{"formula": "orthorhombic Ta3GaC", "sg": "Cmcm", "xc": "DFT-r2SCAN", "elastic shear modulus [GPa]": 105, "Young's modulus [GPa]": 274}
{"formula": "orthorhombic Sc2TiO5", "sg": "Cmc21", "xc": "DFT-r2SCAN", "volumetric mass density [g/cm³]": 3.63, "E_compound − E_competing phases [meV per atom]": -6, "cohesive energy Ec [eV/atom]": 7.02}
{"formula": "orthorhombic Pr3Rh2Sn2(100) surface", "sg": "Pbcm", "xc": "DFT-r2SCAN", "E_vac − EF [eV]": 3.20}
{"formula": "antiperovskite Rb3AuO", "sg": "Pm-3m", "case": "(211) surface", "xc": "DFT-r2SCAN", "specific surface energy [J m-2]": 0.26}
{"formula": "chalcopyrite MgSiAs2", "case": "start: r²SCAN", "xc": "G0W0@r2SCAN", "minimum direct gap from r²SCAN-based G₀W₀ [eV]": 2.09, "minimum direct gap minus fundamental gap from G0W0 on top of r2SCAN [eV]": 0.00, "measured": "optical gap 1.83 eV (at an unstated temperature)"}
{"formula": "cubic Rb3SbSe3", "sg": "P213", "xc": "DFT-HSE06", "calculated smallest direct gap [eV]": 3.17}
{"formula": "Ni3Zn4", "sg": "P63/m", "xc": "PBEsol+DMFT at 600 K with a fixed double counting", "percentage of magnetic-ion-derived states at the poorer edge of the DMFT gap Eg, reported as 0 if Eg is zero or set by a wide band [%]": 0.00}
{"formula": "monoclinic Ge4Te3Se", "sg": "P2/c", "xc": "r2SCAN+rVV10", "total magnetic moment per atom [μ_B/atom]": 0.00}
{"formula": "cubic Ba2NiUO6", "sg": "Fm-3m", "xc": "the RPA on the spins' coupling (on r2SCAN+U's orbitals)", "RPA energy difference ΔE = E(AFM) − E(FM) [meV per magnetic atom]": 1}
{"formula": "cubic CdSe", "sg": "Fm-3m", "xc": "DFT-r2SCAN", "mean atomic volume [Å³ per atom]": 23.0, "measured": "CdSe (P63mc): volume 28.05 Å³/atom (diffraction)"}
{"formula": "P2-NaCoO2", "sg": "P63/mmc", "xc": "DFT-r2SCAN", "mean atomic volume [Å³ per atom]": 9.3}
{"formula": "monoclinic Sr5Ga2", "sg": "C2/c", "xc": "DFT-r2SCAN", "elastic shear modulus [GPa]": 10, "Young's modulus [GPa]": 25}